DFT results

- Hf₂VMo₂ (R3̄m, No. 166), +3.6% axial strain in the [112̄0] direction: r2SCAN unit cell dimension a 4.622 Å, c-axis length 13.87 Å, crystallographic density D_x 11.36 g/cm3, mean nearest-neighbor separation 2.667 Å, shortest V–neighbor distance in the first coordination shell 2.760 Å, longest V bond length in the first coordination shell 3.202 Å
- zinc fluorotitanate (ZnTiF₆) (R3̄, No. 148): r2SCAN (remark: doubtful: two programs disagree under PBEsol) unit cell dimension a 5.146 Å
- Hf₃SnO₈ (P2, No. 3): r2SCAN unit cell dimension a 4.883 Å, cell parameter along the b axis 5.728 Å, c-axis length 5.217 Å, crystallographic density D_x 8.902 g/cm3, mean nearest-neighbor separation 2.035 Å, conventional unit cell angle β 90.50 °
- Sr₂In₃Sn (Cm, No. 8): r2SCAN unit cell dimension a 12.06 Å, cell parameter along the b axis 4.903 Å, c-axis length 7.954 Å, crystallographic density D_x 5.839 g/cm3, mean nearest-neighbor separation 3.141 Å, conventional unit cell angle β 129.4 °
- ordered Ga₀.₇₅Al₀.₂₅As₀.₅Sb₀.₅ (R3m, No. 160), +1% axial strain in the [11̄00] direction: PBEsol unit cell dimension a 4.206 Å, c-axis length 40.79 Å, crystallographic density D_x 5.055 g/cm3, mean nearest-neighbor separation 2.521 Å, shortest Ga–neighbor distance in the first coordination shell 2.461 Å, longest Ga bond length in the first coordination shell 2.652 Å
- KBrCl2 (P63/mmc): r2SCAN unit cell dimension a 5.017 Å, c-axis length 14.76 Å, crystallographic density D_x 1.961 g/cm3, mean nearest-neighbor separation 2.600 Å
- BeOsSi (I4mm, No. 107): r2SCAN unit cell dimension a 2.990 Å, c-axis length 7.596 Å, crystallographic density D_x 11.11 g/cm3, mean nearest-neighbor separation 2.455 Å
- L11 PdAg (R3̄m, No. 166): r2SCAN unit cell dimension a 4.502 Å, c-axis length 5.518 Å, crystallographic density D_x 11.02 g/cm3, mean nearest-neighbor separation 2.757 Å, mean nearest-neighbour (NN) distance of silver for a coordination number of 8 2.757 Å
- BaSi₆N₈O (Imm2, No. 44): r2SCAN unit cell dimension a 8.120 Å, cell parameter along the b axis 9.716 Å, c-axis length 4.840 Å, crystallographic density D_x 3.774 g/cm3, mean nearest-neighbor separation 1.749 Å, shortest Ba–neighbor distance in the first coordination shell 2.808 Å; vs measured: a = 8.105, b = 9.678, c = 4.837 Å (single crystal, single-crystal X-ray diffraction, on the paper's own axes)
- MgZrIrAl (F4̄3m, No. 216): r2SCAN unit cell dimension a 6.420 Å, crystallographic density D_x 8.403 g/cm3, mean nearest-neighbor separation 2.780 Å
- BaMgCu₂P₂ (P3̄m1, No. 164), -1% isotropic strain within the (112̄0) plane: r2SCAN unit cell dimension a 4.040 Å, c-axis length 7.772 Å, crystallographic density D_x 5.259 g/cm3, mean nearest-neighbor separation 2.551 Å, shortest Cu–neighbor distance in the first coordination shell 2.345 Å, longest Cu bond length in the first coordination shell 2.364 Å
- Ti3TaIn2 (P4/mmm), at 10 GPa: r2SCAN unit cell dimension a 3.243 Å, c-axis length 9.820 Å, crystallographic density D_x 8.910 g/cm3, mean nearest-neighbor separation 2.796 Å
- ordered Mg₀.₅Zn₀.₅S₀.₇₅Te₀.₂₅ (R3m, No. 160), +0.75% isotropic strain within the (0001) plane: HSE06 unit cell dimension a 4.064 Å, c-axis length 40.03 Å, crystallographic density D_x 3.507 g/cm3, mean nearest-neighbor separation 2.428 Å, shortest Zn–neighbor distance in the first coordination shell 2.345 Å, longest Zn bond length in the first coordination shell 2.446 Å
- SnSi₂ (P3m1, No. 156), +1.2% isotropic strain within the (0001) plane: r2SCAN unit cell dimension a 4.165 Å, c-axis length 10.06 Å, crystallographic density D_x 3.843 g/cm3, mean nearest-neighbor separation 2.485 Å, shortest Sn–neighbor distance in the first coordination shell 2.570 Å, longest Sn bond length in the first coordination shell 2.611 Å
- La₂YNi₂ (Cmmm, No. 65): r2SCAN unit cell dimension a 4.420 Å, cell parameter along the b axis 14.27 Å, c-axis length 3.964 Å, crystallographic density D_x 6.432 g/cm3, mean nearest-neighbor separation 2.776 Å
- CaMgRh₂Ge₂ (P3̄m1, No. 164): r2SCAN unit cell dimension a 4.264 Å, c-axis length 6.943 Å, crystallographic density D_x 6.311 g/cm3, mean nearest-neighbor separation 2.632 Å
- germyl chloride (GeH₃Cl) (Cmc2₁, No. 36), at a pressure of 4.5 GPa: HSE06+D3 unit cell dimension a 6.463 Å, cell parameter along the b axis 5.101 Å, c-axis length 7.706 Å, crystallographic density D_x 2.905 g/cm3, mean nearest-neighbor separation 1.645 Å, shortest H–neighbor distance in the first coordination shell 1.503 Å
- In₂B₃As₃Sb₂ (Imm2, No. 44), at a pressure of 16 GPa: PBEsol (remark: doubtful: the k-mesh, or the interpolation on it, may be too coarse) unit cell dimension a 3.193 Å, c-axis length 30.24 Å, mean nearest-neighbor separation 2.123 Å, ⟨d⟩ from the In site to its 4 NNs 2.677 Å
- hexagonal lanthanum(III) oxide: r2SCAN unit cell dimension a 3.935 Å, c-axis length 6.126 Å, crystallographic density D_x 6.585 g/cm3, mean nearest-neighbor separation 2.438 Å, minimum nearest-neighbour distance for La 2.366 Å; vs measured: a = 3.937, c = 6.13 Å (hexagonal), density = 6.51 g/cm³ (hexagonal, X-ray)
- ordered Sc₀.₇₅Al₀.₂₅N (Cmmm, No. 65): r2SCAN unit cell dimension a 6.216 Å, cell parameter along the b axis 8.851 Å, c-axis length 3.117 Å, crystallographic density D_x 4.220 g/cm3, mean nearest-neighbor separation 2.178 Å, shortest Sc–neighbor distance in the first coordination shell 2.201 Å
- HfAuIn (F4̄3m, No. 216): HSE06 unit cell dimension a 6.434 Å, crystallographic density D_x 12.23 g/cm3, mean nearest-neighbor separation 2.786 Å, mean nearest-neighbour (NN) distance of indium for a coordination number of 4 2.786 Å
- ferroelectric sodium nitrite: HSE06 unit cell dimension a 3.596 Å, cell parameter along the b axis 5.400 Å, c-axis length 5.566 Å, crystallographic density D_x 2.119 g/cm3, mean nearest-neighbor separation 1.554 Å; vs measured: a = 3.518, b = 5.382, c = 5.535 Å (120 K, on the paper's own axes), density = 2.17 g/cm³ (293 K, from specific gravity)
- Cs₃K₂AgSb₂ (R3̄m, No. 166): HSE06 unit cell dimension a 6.296 Å, c-axis length 29.72 Å, crystallographic density D_x 4.043 g/cm3, mean nearest-neighbor separation 3.363 Å, shortest K–neighbor distance in the first coordination shell 3.682 Å, longest K bond length in the first coordination shell 3.908 Å
- Cs2LiInCl6 (P-3m1), -0.75% uniaxial strain along [1-100]: HSE06 unit cell dimension a 7.396 Å, c-axis length 6.302 Å, crystallographic density D_x 3.322 g/cm3, mean nearest-neighbor separation 2.763 Å, shortest Cl–neighbor distance in the first coordination shell 2.521 Å, longest Cl bond length in the first coordination shell 2.588 Å
- NbRu2Pt (P4/mmm): r2SCAN unit cell dimension a 3.919 Å, c-axis length 3.845 Å, crystallographic density D_x 13.78 g/cm3, mean nearest-neighbor separation 2.745 Å, shortest Ru–neighbor distance in the first coordination shell 2.745 Å, longest Ru bond length in the first coordination shell 2.771 Å
- CuSc₂O (R3m, No. 160): r2SCAN unit cell dimension a 3.167 Å, c-axis length 20.11 Å, crystallographic density D_x 4.832 g/cm3, mean nearest-neighbor separation 2.366 Å, shortest Sc–neighbor distance in the first coordination shell 2.225 Å, longest Sc bond length in the first coordination shell 2.306 Å
- NBrCl (P1̄, No. 2): HSE06+D3 unit cell dimension a 4.142 Å, cell parameter along the b axis 6.671 Å, c-axis length 7.159 Å, crystallographic density D_x 2.399 g/cm3, mean nearest-neighbor separation 1.948 Å, shortest Cl–neighbor distance in the first coordination shell 2.371 Å
- Ge₂N₂O (Imm2, No. 44), -0.8% isotropic strain within the (001) plane: r2SCAN unit cell dimension a 3.046 Å, cell parameter along the b axis 9.157 Å, c-axis length 4.905 Å, crystallographic density D_x 4.595 g/cm3, mean nearest-neighbor separation 1.786 Å, shortest Ge–neighbor distance in the first coordination shell 1.761 Å
- Ga3Al2AsSb4 (R3m), -1.6% uniaxial strain along [0001]: r2SCAN unit cell dimension a 4.304 Å, c-axis length 51.69 Å, crystallographic density D_x 4.956 g/cm3, mean nearest-neighbor separation 2.591 Å, shortest As–neighbor distance in the first coordination shell 2.440 Å, longest As bond length in the first coordination shell 2.580 Å
- TaNbV₃ (Cm, No. 8), at a pressure of 3 GPa: r2SCAN unit cell dimension a 9.835 Å, cell parameter along the b axis 3.106 Å, c-axis length 6.819 Å, crystallographic density D_x 9.430 g/cm3, mean nearest-neighbor separation 2.597 Å, shortest Nb–neighbor distance in the first coordination shell 2.642 Å
- Sc3InN4 (I4/mmm), at 1.5 GPa: r2SCAN unit cell dimension a 4.536 Å, c-axis length 9.101 Å, crystallographic density D_x 5.421 g/cm3, mean nearest-neighbor separation 2.242 Å, shortest N–neighbor distance in the first coordination shell 2.198 Å, longest N bond length in the first coordination shell 2.352 Å
- ordered TiS₁.₂₅Te₀.₇₅ (P3m1, No. 156), -1.2% axial strain in the [112̄0] direction: r2SCAN+D3(BJ) unit cell dimension a 3.520 Å, c-axis length 24.96 Å, crystallographic density D_x 4.588 g/cm3, mean nearest-neighbor separation 2.525 Å, shortest Te–neighbor distance in the first coordination shell 2.719 Å, longest Te bond length in the first coordination shell 2.783 Å